Simulation summary

Q: What does r2SCAN give for Mg3Y2Hf (P4/mmm)?
A: The density of states within about 0.2 eV of the Fermi level is 0.890 states/eV per atom, the shear modulus (Hill average) is 29.73 GPa, the Young's modulus (Hill average) is 74.94 GPa, the elastic constant C11 is 70.94 GPa, the elastic constant C12 is 40.35 GPa and the elastic constant C13 is 45.70 GPa.

Q: What does PET-OMat-S (machine-learned potential) give for Mo2Ru3Ir2Rh (#38)?
A: The lowest optical phonon at the zone centre (negative if imaginary) is 107.2 cm⁻¹.

Task: estimate the HSE06 result for CoNi3Cu2 (#156).
Answer: magnetic moment 0.79 μB/atom

Task: estimate the PET-OMat-S (machine-learned potential) result for Ta2WMoN4 (#38).
Answer: lowest optical phonon at the zone centre (negative if imaginary) 145.0 cm⁻¹

Task: estimate the HSE03 result for BaIrSiO6 (#149) (-1% strain applied along the [11-20] axis).
Answer: magnetic moment 0.33 μB/atom

Task: estimate the LDA result for H2HgNCl (#51) (-1% strain applied along the [010] axis) (remark: without LO-TO splitting).
Answer: highest zone-center phonon 3118 cm-1

As measured, unstrained BaSi2 (Pnma) has a volume of 29.03 Å³/atom (diffraction).
Q: What does PBEsol give for orthorhombic barium disilicide (-1.6% (010) biaxial strain)?
A: The volume is 27.1 Å³/atom.

Task: estimate the HSE06 result for V5Pb (#65).
Answer: volume 14.6 Å³/atom

Task: estimate the PET-OMAD-S (machine-learned potential) result for Zr2ZnIn (#47).
Answer: volume 19.5 Å³/atom

Q: What does PET-MAD-S 1.6 (machine-learned potential) give for RaAsH (#160) (remark: doubtful: it relaxed to a cell whose proportions differ from the given one's by over 8%)?
A: The volume is 27.2 Å³/atom.

Task: estimate the LDA result for MgZrCuAg (#216).
Answer: formation energy -0.17 eV/atom

Measurements on SnS2 (phase not stated) find a band gap of 2.18 eV (bulk).
Q: What does r2SCAN50 give for SnS2 (Pnnm)?
A: The computed band gap is 2.21 eV.